DFT results

r²SCAN gives Sb substituting for Ge (site 3 of 3) in GeSi3 (space group P3m1) (1 in 9) a lattice constant a of 3.884 Å, a lattice constant c of 19.27 Å, a mean distance from the doped site to its 4 nearest neighbours of 2.581 Å and a change in volume per atom of 1.433 %.
optB88-vdW predicts that monoclinic Ga4AlSbAs4 (space group Cm, no. 8) has a computed band gap of 0.00 eV.
PBE+D3(BJ) gives a sheet of 2H-SnS2 (space group P-3m1) (4 layers) a mean distance to the nearest neighbour of 2.584 Å, a height between the outermost atoms of 20.42 Å and a mean spacing of the layers of 5.820 Å.
HSE06@PBE predicts that a sheet of AlSe (space group C2/m) (4 layers) has a computed smallest direct gap of 2.885 eV.
PET-MAD-S 1.6 (machine-learned potential) predicts that monoclinic Hf4AgCu (space group C2/m, no. 12) has a volume of 19.5 Å³ per atom.
r²SCAN gives Li_{i} (q = 0) in zincblende GaAs (32-atom cell) a largest shift of a host atom of 0.060 Å.
rev-vdW-DF2 predicts that trigonal Mo4S5SeTe2 (space group P3m1, no. 156) has a lattice constant a of 3.273 Å and a lattice constant c of 25.67 Å.
PBE+D3(BJ) gives beta-quartz-type BeF2 a mean electron mass of 0.61 electron masses.
PBE gives AgPb3 (space group Fm-3m) a computed band gap of 0.00 eV.
PBE predicts that Na4TaSb3O12 (space group P-1) has a mean distance from Sb to its 6 nearest neighbours of 2.009 Å.
MACE-MPA-0 (machine-learned potential) predicts that Bi2GaSbTe6 (space group Cm) (remark: doubtful: the cell and its end members may not have kept one structure) has an energy of mixing from BiSbTe3 and BiGaTe3 in the C2/m structure of 13.16 meV/atom.
PBE predicts that Nb substituting for Hf in anatase HfO2 (space group I41/amd) (1 in 10) has a lattice constant a of 4.009 Å, a lattice constant c of 10.52 Å, a mean distance from the doped site to its 6 nearest neighbours of 2.064 Å and a change in volume per atom of -0.341 %.
PET-OMAD-S (machine-learned potential) predicts that the (11-20) surface of Ga2PAs (space group P3m1) (7.8 Å film) has a surface energy of 0.67 J/m².
HSE06 gives Bi substituting for Cd in CdZnTe2 (space group P3m1) (1 in 9) (remark: doubtful) a net spin moment of the cell of 0.999 μB.
PBE0@PBE gives rhombohedral ordered Al1.5Ga0.5O3 (space group R3, no. 146) a computed widest gap near the Fermi level of 7.056 eV and a computed gap between filled and empty levels of 7.056 eV. As measured, Al1.5Ga0.5O3 (alloy, R-3c) has a band gap of 7.88 eV (film, XPS energy-loss onset).
optB86b-vdW gives W_{Mo} (q = 0) (next to 5 S and 1 Se) in monoclinic W2Mo2S7Se (space group Pm, no. 6) (24-atom cell, from the pure elements) (remark: doubtful: it includes the strain energy of another functional's geometry) a defect formation energy of 0.26 eV.